Calculated properties

HISS run on Ag2CO3 (silver carbonate) (No. 11) finished: cell volume per atom = 13 Å³/atom [experiment: volume = 12.57 Å³/atom (diffraction)]
HSE06 run on AlIn2GaS2Se4 (No. 1) finished: computed band-gap energy = 2.3 eV